Crystal	Symmetry	System	Method	Remark	Result	measured
Ba2MoO4	I4/mmm, tetragonal	-	r2SCAN+U	-	spin polarisation of a current along its best direction 0.0 %; largest altermagnetic splitting 0.00 eV; mean altermagnetic splitting 0.000 eV; lead of the best altermagnetic order over the best other -1.3 meV per magnetic atom	-
SrFe2O4	P21/m, monoclinic	-	r2SCAN+U	-	largest atomic moment 3.91 μB; magnetisation 0.00 T; lead of parallel spins over the best other order -48.2 meV per magnetic atom	-
Ag2BaGeS4	I-42m, tetragonal	-	r²SCAN	-	volume 24 Å³ per atom	volume = 23.36 Å³/atom (diffraction)
Zn(CN)2	P-43m	-	r²SCAN	-	volume 20 Å³ per atom	-
Ba2HgAlSi2	P-6m2, hexagonal	-	r²SCAN	-	magnetic moment 0.0 μB per atom	-
Na2Al2O(BO3)2	P312	-	r2SCAN+U	-	density 2.52 g/cm³; energy above competing phases 6 meV/atom	Na2Al2O(BO3)2 (trigonal, P-31c): density = 2.532 g/cm³ (powder, calculated from X-ray cell, X-ray Rietveld refinement)
KAlSi3O8	Cm, monoclinic	-	r2SCAN0	-	theoretical least direct gap 9.51 eV; density 3.96 g/cm³; energy above competing phases 150 meV/atom	KAlSi3O8 (microcline, P-1): density = 2.56 g/cm³ (amazonite)
Ga2Hf5O13	Cm	no spin	GGA-PBE	-	formation energy -3.0 eV per atom	-
KB5O7(OH)2·H2O	P21/c, monoclinic	gap: HSE06	the Bethe-Salpeter equation (on r2SCAN's bands)	-	binding energy of the lowest singlet exciton by the Bethe-Salpeter equation 1.635 eV; height of the first bright exciton above the lowest singlet 378 meV; separation of the lowest singlet from the first that isn't dark 5 meV; total oscillator strength of the first bright exciton 0.20 per nm³; best-polarised oscillator strength of the first bright exciton 0.6 per nm³; height of the lowest singlet exciton above the lowest triplet 312.4 meV	-
Rb2TeSe4	C2/m, monoclinic	-	r2SCAN+rVV10	-	volume 32 Å³ per atom	-
CaCoN	P42/mmc, tetragonal	transition: Néel	r2SCAN linear response	-	Curie-Weiss temperature by linear response -733 K; magnon bandwidth by linear response 523 meV; magnon speed by linear response 183.7 km/s	-
RbSrBi	P4/nmm, tetragonal	-	r2SCAN+rVV10	-	density 4.51 g/cm³; energy above competing phases 25 meV/atom; cohesive energy 2.63 eV/atom	-
SrHSeBr	C2/m, monoclinic	-	optB86b-vdW	-	density 3.53 g/cm³; energy above competing phases 91 meV/atom	-
RaAgO2Br	Cmcm, orthorhombic	-	r2SCAN+rVV10	-	formation energy -1.5 eV per atom	-
NaHF(BF4)	C2, monoclinic	-	HSE	-	theoretical band gap 10.0 eV	-
Pb3(IO3)2F4	C2/m, monoclinic	-	HSE	-	theoretical band gap 4.7 eV	-
Tl2CuMoF6	Fm-3m	-	HSE	-	volume 16 Å³ per atom	-
niobium(III) oxide	C2/c, monoclinic	-	r²SCAN	-	density 6.70 g/cm³; cohesive energy 6.71 eV/atom; states at Fermi level 0.072 per eV per atom	-
TlSiI3	R3c, rhombohedral	-	r²SCAN	-	magnetic moment 0.0 μB per atom	-
SmCl2F	C2/c, monoclinic	-	r²SCAN	4f moments left out	magnetic moment 0.0 μB per atom	-
PbGeS3	P21/c	-	GGA-PBE	-	volume 30 Å³ per atom	-
BaFe2Se3	Amm2, orthorhombic	-	r2SCAN+rVV10	-	density 5.44 g/cm³; energy above competing phases -31 meV/atom; cohesive energy 4.45 eV/atom	-
LiBaMnO4	P63, hexagonal	-	GGA-PBE	-	volume 15 Å³ per atom	-
RbLuW2O8	Pccm, orthorhombic	-	r2SCANh	-	theoretical band gap 5.5 eV	-